{"compound": "GaAlNAs", "space_group": "No. 25", "system": "on the lattice of GaAlNP", "method": "GGA-PBEsol", "electronic density of states near the Fermi level (within about 0.2 eV) [states/eV per atom]": 0.158, "Fermi-surface average of v_F [10⁵ m/s]": 3.784}
{"compound": "Sn5Ge5Si6", "space_group": "Cm", "method": "PET-OMat-S (machine-learned potential)", "remark": "without LO-TO splitting", "highest-frequency Γ mode without LO–TO splitting [cm-1]": 394}
{"compound": "KRuO4 (potassium perruthenate)", "space_group": "No. 88", "observed": "volume = 17.03 Å³/atom (diffraction)", "method": "GGA-PBE", "volume [Å³ per atom]": 17.9}
{"compound": "ordered Hf0.25Ti0.75O2", "space_group": "No. 21", "system": "+4.5% biaxial strain in the (010) plane", "method": "GGA-PBEsol", "volume [Å³ per atom]": 12.4}
{"compound": "Pb4SSe2Te", "space_group": "No. 25", "method": "rev-vdW-DF2", "cell length a [angstrom]": 4.395, "lattice parameter b [angstrom]": 12.41, "c [angstrom]": 4.427, "D_calc [g/cm^3]": 7.880, "mean NN distance [angstrom]": 3.013, "shortest Pb–X distance (X in the first shell) [angstrom]": 2.931}
{"compound": "Ba2HgFeS4", "space_group": "No. 123", "method": "r²SCAN", "remark": "doubtful: it includes the strain energy of another functional's geometry", "heat of formation [eV/atom]": -1.31}
{"compound": "TaNb2C3", "space_group": "No. 71", "system": "-1.2% biaxial strain in the (100) plane", "method": "MACE-MPA-0 (machine-learned potential)", "strain energy per atom [meV per atom]": 6.792, "half-trace of the in-plane stress tensor (compression negative) [GPa]": -8.132}
{"compound": "Ga4TeSeS2", "space_group": "P3m1", "system": "-1% biaxial strain in the (0001) plane", "method": "PBE0", "calculated smallest valence-to-conduction band gap at the same k-point [eV]": 1.746}
{"compound": "La5ScO9", "space_group": "No. 8", "method": "PBEsol0", "calculated VBM–CBM gap [eV]": 5.94}
{"compound": "ZnGeCl6", "space_group": "No. 148", "system": "on the lattice of ZnSnCl6", "method": "GGA-PBE", "frequency of the lowest Γ-point optical mode (negative values denote imaginary frequencies) [cm-1]": -50.85, "one-third of the trace of the high-frequency dielectric tensor": 4.726, "long-wavelength refractive index n_∞ averaged over polarisation directions": 2.174}
{"compound": "ordered Ge0.2Si0.8C", "space_group": "No. 160", "method": "GGA-PBE", "conduction-band effective mass [m0]": 0.33}
{"compound": "Mg3O2Se", "space_group": "No. 164", "system": "on the lattice of Mg3O2S", "method": "GGA-PBE", "remark": "doubtful: differences from other cells or methods may come from unequal k-meshes, smearings or other settings", "bulk elastic modulus [GPa]": 135}
{"compound": "quartz (silica)", "space_group": "No. 152", "system": "-2.4% biaxial strain in the (0001) plane", "method": "PW91", "remark": "doubtful", "orientationally averaged effective hole mass (harmonic average) [m0]": 3.617}
{"compound": "bcc gold", "method": "LDA", "cell length a [angstrom]": 3.222}
{"compound": "Sr2HfZrO6", "space_group": "No. 123", "method": "GGA-PBEsol", "cell length a [angstrom]": 5.820, "c [angstrom]": 4.114, "D_calc [g/cm^3]": 6.447, "mean NN distance [angstrom]": 2.223}
{"compound": "FePtB", "space_group": "No. 8", "method": "GGA-PBE", "D_calc [g/cm^3]": 13.00, "mean NN distance [angstrom]": 2.067, "cell length a [angstrom]": 7.757, "lattice parameter b [angstrom]": 4.462, "c [angstrom]": 7.753, "interaxial angle β in the conventional cell [°]": 94.49}